Calculated properties

- In3Al3NP5 (P3m1), at 4.5 GPa: HSE atomic volume 20.2 A^3/atom
- Rb$_{2}$NbSeCl$_{5}$ (I4mm), under an applied pressure of 4 GPa: r²SCAN (remark: without LO-TO splitting) highest phonon wavenumber at q = 0 (without LO–TO splitting) 361 cm⁻¹
- KHS (P2$_{1}$/m): HSEsol calculated minimum direct band gap 4.372 eV
- MgLu$_{3}$O (Pm-3m): GGA-PBEsol bulk elastic modulus 82 GPa
- Ga$_{2}$AlN$_{3}$ (I-4m2), +1.6% [110] uniaxial strain, lateral dimensions fixed: TASK calculated minimum direct band gap 3.465 eV [experimental value: Ga2AlN3 (alloy, P63mc): band gap = 4.09 eV (film, photoluminescence peak)]
- PtTe$_{5}$ (P2/m), sheared by +2.25% between the [010] and [100] axes: r²SCAN frequency of the lowest Γ-point optical mode (negative values denote imaginary frequencies) 36.97 cm⁻¹
- MgY$_{2}$ScC (P4/mmm): HSE calculated band gap 0.00 eV
- Ti$_{2}$VCu (P4$_{2}$/mmc), lattice parameters set to Ti$_{2}$VAu values: WC DOS within ~0.2 eV of E$_{F}$ 1.024 states/eV per atom
- LiNi$_{2}$P$_{2}$ (I4/mmm): SG4 frequency of the lowest Γ-point optical mode (negative values denote imaginary frequencies) 169.6 cm⁻¹
- ZrSnO$_{4}$ (Cmmm), under an applied pressure of 4 GPa: HISS frequency of the lowest Γ-point optical mode (negative values denote imaginary frequencies) 122.4 cm⁻¹
- Ag2CuSbSe4 (I-42m): PET-OMat-S (machine-learned potential) C44 20.24 GPa, isotropic Poisson ratio (VRH) 0.380, longitudinal acoustic velocity (polycrystalline average) 3.485 km s⁻¹, transverse acoustic velocity v$_{T}$ in polycrystalline form 1.534 km s⁻¹, Debye temperature Θ$_{D}$ from the average sound velocity 172.8 K
- BaMg$_{2}$Zn$_{2}$ (Cmmm): HSE heat of formation -0.05 eV atom⁻¹
- AgIr$_{7}$ (P4/mmm): WC DOS within ~0.2 eV of E$_{F}$ 0.877 states/eV per atom
- Ca$_{4}$Zn (I4/m): r2SCAN+SOC (remark: doubtful: it includes the strain energy of another functional's geometry) heat of formation -0.09 eV atom⁻¹
- AuAlI$_{4}$ (I-4): N12 C13 2.92 GPa, C33 9.91 GPa, C44 4.63 GPa, isotropic Poisson ratio (VRH) 0.102, longitudinal acoustic velocity (polycrystalline average) 1.236 km s⁻¹, transverse acoustic velocity v$_{T}$ in polycrystalline form 0.823 km s⁻¹
- LaLu$_{3}$Te$_{4}$F$_{4}$ (Imm2): GGA-PBEsol bulk elastic modulus 84 GPa
- Rh$_{2}$Sn$_{3}$Ge (Fmm2): r²SCAN mass density 9.365 g cm⁻³, ⟨d$_{NN}$⟩ 2.744 angstrom, lattice constant a 5.660 angstrom, length of lattice vector b 8.841 angstrom, unit cell dimension c 8.994 angstrom, mean bond length between the Ge site and its 15 nearest neighbours 3.178 angstrom
- RuPtAl$_{2}$ (P4/mmm): LAK atomic volume 13.9 A^3/atom
- AgMgBO$_{3}$ (P-1): GGA-PBEsol (remark: without LO-TO splitting) highest phonon wavenumber at q = 0 (without LO–TO splitting) 1246 cm⁻¹
- Li$_{2}$Ag$_{2}$TiS$_{4}$ (I-42m): PBEsol+DMFT maximum long-time d-shell magnetic moment in the paramagnetic phase 0.036 μB, largest instantaneous d-shell moment m$_{inst}$ 1.492 μB
- Zn$_{2}$Cd$_{2}$Se$_{2}$TeS (P1): HISS atomic volume 25.9 A^3/atom
- NaRhSe$_{2}$ (R-3m): HISS bulk elastic modulus 63 GPa
- La$_{3}$YO$_{4}$Br$_{2}$I$_{2}$ (I4mm): r2SCAN+D3(BJ)-ATM calculated band gap 3.82 eV
- IrO$_{2}$ (P4$_{2}$/mnm), uniaxial strain ∥ [100]: +1%: r²SCAN e-ph coupling constant 0.167, conduction-electron mean free path at 300 K 15.39 nm